According to GGA-PBEsol, Ti2SiGe3 in C2 has an atomic volume of 15.1 Å^3/atom.
At the GGA-PBE level, MgCu<sub>2</sub>PbTe<sub>4</sub> in I-4, No. 82 shows a computed bandgap energy of 0.00 eV.
In the lab, unstrained Ta2O5 (phase not stated) shows a band gap of 4.2 eV (300 K). At the GGA-PBE level, Ta<sub>2</sub>O<sub>5</sub> (tantala) in Pmmn, No. 59 ((001) biaxial strain, ε = +1%) shows a computed bandgap energy of 2.14 eV.
In experiments on unstrained TiS2 (C2/m), the volume is 39.12 Å³/atom (diffraction). At the LDA level, TiS<sub>2</sub> (titanium(IV) sulfide) in P6<sub>3</sub>/mmc, No. 194 (uniaxial [0001] strain of -0.5%) shows an atomic volume of 17.6 Å^3/atom.
According to PET-OMAD-S (machine-learned potential), ZrGa2-type TiAl<sub>2</sub> (uniaxial [010] strain of -1%) (remark: without LO-TO splitting) has a highest Γ-point phonon frequency of 348 cm^-1.
According to PET-OMat-S (machine-learned potential), LiSc<sub>2</sub>Ga<sub>2</sub> in P4/mbm, No. 127 ((100) biaxial strain, ε = -1.2%) has a strain energy per atom of 1.834 meV per atom and an average in-plane normal stress (+ tensile, − compressive) of -1.199 GPa.
At the PBE+D3(BJ) level, AlBAs<sub>2</sub> in P-6m2, No. 187 (remark: doubtful) shows an isotropic shear modulus μ (Hill approximation) of 21.54 GPa, a Hill-averaged Young's modulus of 55.57 GPa, a C<sub>11</sub> of 194.2 GPa, a C<sub>12</sub> of 114.7 GPa, a C<sub>13</sub> of 7.77 GPa and a C<sub>33</sub> of 14.79 GPa.
According to WC, a sheet of CdBiO2Cl (remark: doubtful) has an electron effective mass m* of 1.55 m₀.
At the PET-OMAD-S (machine-learned potential) level, Hf<sub>3</sub>Zr<sub>2</sub>C<sub>2</sub>N<sub>3</sub> in Cm, No. 8 ((100) biaxial strain, ε = -3%) shows an atomic volume of 11.4 Å^3/atom.
At the LDA level, GeZn2PSb in P4mm shows a DOS within ~0.2 eV of E<sub>F</sub> of 0.316 states/eV per atom.
According to LDA, Ni<sub>2</sub>Ge (dinickel germanide) in P6<sub>3</sub>/mmc, No. 194 (uniaxial [0001] strain of +3%) has a DOS within ~0.2 eV of E<sub>F</sub> of 0.618 states/eV per atom.
At the PET-OMat-S (machine-learned potential) level, CsMgBr3 in #194 shows an atomic volume of 35.1 Å^3/atom.
According to PET-OMat-S (machine-learned potential), orthorhombic CrVO4 in Cmcm (+1.6% biaxial strain in the (010) plane) (remark: not the ground state) has a strain energy per atom of 3.939 meV per atom and an average in-plane normal stress (+ tensile, − compressive) of 3.170 GPa.
At the MACE-MPA-0 (machine-learned potential) level, NbTaCSi in R3m, No. 160 shows a lowest optical-branch frequency at the BZ center (negative for an imaginary mode) of 113.5 cm^-1.
According to SevenNet-l3i5 (machine-learned potential), Ga$_{4}$InAlN$_{6}$ in Cm, No. 8 has an atomic volume of 12.2 Å^3/atom.
In experiments on unstrained ZrOs2 (P63/mmc), the volume is 16.57 Å³/atom (diffraction). According to GGA-PBEsol, ZrOs2 in P63/mmc (-2.4% biaxial strain in the (0001) plane) has an atomic volume of 16.1 Å^3/atom.